First-principles data

compound & symmetry & case & theory & remark & result & measured \\
\hline
C$_{6}$H$_{6}$N$_{2}$O$_{4}$S & Cc & [001]–[010] shear strain: +2.25% & HSE06+D3 & - & avg. NN distance r$_{NN}$ 1.180 Å; d$_{min}$(O–first shell) 1.222 Å; longest O bond length in the first coordination shell 1.425 Å & - \\
Be$_{3}$HgZn$_{3}$S$_{7}$ & R3m & - & PBEsol & - & hole effective mass m$_{h}$* harmonically averaged over directions 0.723 m₀ & - \\
K$_{5}$AgO$_{2}$Te & P4/mmm & - & r2SCAN & - & compression modulus 25 GPa & - \\
Ni3AgCu2Au2 & R3m & - & r2SCAN & - & ρ$_{calc}$ 12.55 g/cm3; avg. NN distance r$_{NN}$ 2.504 Å; lattice constant a 4.224 Å; lattice parameter c 20.68 Å; average distance from the Au site to its 14 nearest neighbors 2.758 Å & - \\
U$_{2}$NiCdSn$_{2}$ & P-6m2 & - & HSE06 & doubtful: it includes the strain energy of another functional's geometry & E$_{f}$ -0.2 eV per atom & - \\
PdNi7Si8 & Cm & - & LDA & doubtful: it includes the strain energy of another functional's geometry & E$_{f}$ -0.6 eV per atom & - \\
copper(II) fluoride (CuF$_{2}$) & I4/mmm & - & CHGNet 0.3.0 (machine-learned potential) & not the ground state & cell volume per atom 11 Å³ per atom & CuF2 (P21/c): volume = 11.57 Å³/atom (diffraction) \\
CuAl & Cmcm & - & PBEsol & - & cell volume per atom 13 Å³ per atom & CuAl (C2/m): volume = 14.03 Å³/atom (diffraction) \\
AuCuBr$_{6}$ & P3 & - & r2SCAN & - & ρ$_{calc}$ 5.698 g/cm3; avg. NN distance r$_{NN}$ 2.542 Å; lattice constant a 6.582 Å; lattice parameter c 17.24 Å & - \\
Pb$_{4}$CaTe$_{5}$ & R-3m & - & SevenNet-l3i5 (machine-learned potential) & - & E$_{f}$ -0.7 eV per atom & - \\
zinc-blende BeS & F-43m & - & vdW-DF3-opt2 & - & theoretical minimum vertical band gap 5.617 eV & - \\
Mg3Cd2ZnTe6 & P-4m2 & - & HSE06 & - & cell volume per atom 33 Å³ per atom & - \\